Computed values

| formula | space group | method | remark | result | experiment |
|---|---|---|---|---|---|
| SrMnCl4 | I41/a | r2SCAN+U | - | maximum local magnetic moment 4.39 μB; magnetization 0.00 T; energetic preference for ferromagnetism over the lowest-lying alternative ordering -2 meV per magnetic atom | - |
| Cu3Mg2GaO8 | R-3m | DFT-r2SCAN | - | maximum local magnetic moment 1.03 μB; magnetization 0.00 T; energetic preference for ferromagnetism over the lowest-lying alternative ordering -20 meV per magnetic atom | - |
| V2SiO4 | Pmma | r2SCAN+U | - | maximum local magnetic moment 2.15 μB; magnetization 0.00 T; energetic preference for ferromagnetism over the lowest-lying alternative ordering -227 meV per magnetic atom | - |
| LaMn2Al2 | I4/mmm | DFT-r2SCAN | - | maximum local magnetic moment 3.93 μB; magnetization 0.00 T; spin polarization ratio at the Fermi energy (absolute value) 0.0 %; energetic preference for ferromagnetism over the lowest-lying alternative ordering -166.8 meV per magnetic atom | - |
| infinite-layer SrFeO2 | - | r2SCAN+U+rVV10 | - | maximum local magnetic moment 3.37 μB; magnetization 0.00 T; energetic preference for ferromagnetism over the lowest-lying alternative ordering -132 meV per magnetic atom | ordered moment 3.6 μB (for Fe, 10 K, neutron powder diffraction) |
| KV3O5 | P1 | r2SCAN+U | - | maximum local magnetic moment 1.52 μB; magnetization 0.00 T; energetic preference for ferromagnetism over the lowest-lying alternative ordering -51 meV per magnetic atom | - |
| NiMnO3 | Pm-3m | DFT-r2SCAN | - | maximum local magnetic moment 4.49 μB; magnetization 0.94 T; spin polarization ratio at the Fermi energy (absolute value) 79 %; energetic preference for ferromagnetism over the lowest-lying alternative ordering -8 meV per magnetic atom | NiMnO3 (R-3): ordered moment 2.2 μB (for Mn, neutron diffraction); NiMnO3 (ilmenite, R-3): saturation magnetisation 0.126 T (298 K) |
| CsEu2Br4Cl | I4/mcm | r2SCAN+rVV10 | the magnetic order is undecided | maximum local magnetic moment 6.89 μB; magnetization 0.64 T; energetic preference for ferromagnetism over the lowest-lying alternative ordering 0.0 meV per magnetic atom | - |